Computed values

## Ta-Ni-Cu-Ga compound TaNi3Cu3Ga (space group Pmmm)
revTPSS results
calculated energy gap: 0.00 eV

## AsSbSTe2 (space group R3m), under 1 GPa
GW (G₀W₀@PBE) results
remark: doubtful: the step to a band edge, which was taken from another method's bands, may not hold here
calculated energy gap: 0.32 eV

## tantalum ruthenium nitride TaRuN2 (space group P-3m1)
r2SCAN+D3(BJ)-ATM+SOC results
calculated energy gap: 0.00 eV

## SnTiPbSrO6 (space group P4/nmm)
HSEsol results
calculated energy gap: 3.26 eV

## In4BP5 (space group Cm), biaxially strained by +2% in the (001) plane
HSE06@PBE results
calculated energy gap: 0.97 eV

## tantalum iridium sulfide TaIrS4 (space group Pmn21), biaxially strained by -0.8% in the (001) plane
HSE06@PBE results
remark: doubtful: the step to a band edge, which was taken from another method's bands, may not hold here
calculated energy gap: 0.99 eV

## 2H-aluminum phosphide
LDA (VWN) results
calculated energy gap: 1.81 eV
experiment: AlP (F-43m): band gap = 2.49 eV (300 K, indirect)

## gallium aluminum phosphide Ga3Al2P5 (space group Cm), -3% [100] uniaxial strain, lateral dimensions fixed
HSE06@PBE results
calculated energy gap: 1.94 eV

## GeSiO4 (space group I-4), biaxially strained by -1.5% in the (110) plane
HSE06@PBE results
calculated energy gap: 6.35 eV

## GaAl3As3Sb (space group Cm), +1.5% shear strain between [001] and [010]
HSE06@PBE results
calculated energy gap: 1.50 eV

## bismuth tantalum selenide BiTaSe4 (space group P-6m2), biaxially strained by -0.75% in the (0001) plane
WC results
calculated energy gap: 0.00 eV

## gallium antimonide, two-dimensional structure
LDA results
calculated energy gap: 0.00 eV

## Na2H2SbCl (space group Pm)
HSE06@PBE results
calculated energy gap: 1.21 eV

## tungsten chromium oxide WCrO6 (space group P4mm), lattice parameters set to WMoO6 values
HSE results
remark: doubtful: the gap is so narrow that the bands may be crossed or inverted
calculated energy gap: 0.05 eV

## lanthanum gadolinium copper oxide LaGdCuO4 (space group I4mm), +1.5% biaxial strain parallel to (001), zero out-of-plane strain
GGA-PBE results
calculated energy gap: 0.00 eV
experiment: unstrained LaGdCuO4 (phase not stated): optical gap = 1.8 eV (single crystal, in the basal plane, 290 K, charge-transfer gap, taken at optical conductivity peak, reflectivity)

## BiLiGe2O6 (space group P4/mmm), under 6 GPa
PBE+D3(BJ) results
calculated energy gap: 0.67 eV

## hcp Ru (space group P63/mmc), +0.75% biaxial strain in the (0001) plane
GGA-PBEsol results
calculated energy gap: 0.00 eV
experiment: unstrained Ru (hexagonal, P63/mmc): band gap = 0 eV (a metal, no gap)

## Ru-Pt-Ni compound Ru5Pt3Ni2 (space group P2/m)
LDA results
calculated energy gap: 0.00 eV

## perovskite potassium magnesium fluoride (space group Pm-3m)
GGA-PBE results
calculated energy gap: 7.26 eV

## In2SbCl (space group Pmn21), [010] axis strained uniaxially by -2%
PBE+D3(BJ) results
calculated energy gap: 0.25 eV

## TiSiO4 (space group F-43m)
GW (G₀W₀@PBEsol) results
calculated energy gap: 7.25 eV

## TaWO4 (space group P-421m), +1.5% uniaxial strain along [100]
GGA-PBEsol results
calculated energy gap: 0.00 eV

## CdZnSe2 (space group P-3m1)
LDA results
calculated energy gap: 0.87 eV
experiment: CdZnSe2 (alloy, F-43m): band gap = 2.1 eV (experimental value quoted from Adachi's 2009 compilation)

## BaSbCl (space group Cc), +1.5% [010] uniaxial strain, lateral dimensions fixed
GGA-PBE results
remark: doubtful: the gap is so narrow that the bands may be crossed or inverted
calculated energy gap: 0.10 eV

## CaSnPbCl6 (space group P312), +2.4% biaxial strain in the (0001) plane
GGA-PBE results
calculated energy gap: 2.83 eV

## HgCdPBr (space group Pmm2), under 8 GPa
GGA-PBEsol results
calculated energy gap: 1.29 eV

## 1T-hafnium diselenide
LDA results
remark: doubtful: the gap is so narrow that the bands may be crossed or inverted
calculated energy gap: 0.03 eV
experiment: band gap = 1.13 eV (1T octahedral layered)

## In6As5N (space group P31m), +2.4% biaxial strain parallel to (0001), zero out-of-plane strain
LDA results
calculated energy gap: 0.00 eV

## C2Si (space group P3m1)
PBE0@PBE results
calculated energy gap: 2.88 eV

## Na4H3F (space group P4/mmm)
r²SCAN results
calculated energy gap: 4.64 eV

## Ru4GeSi3 (space group R3)
HSE06@PBE results
remark: doubtful: the step to a band edge, which was taken from another method's bands, may not hold here
calculated energy gap: 0.36 eV

## thallium indium iodide Tl2InI3 (space group Cmmm), under 1.5 GPa
HSE06@PBE results
calculated energy gap: 1.04 eV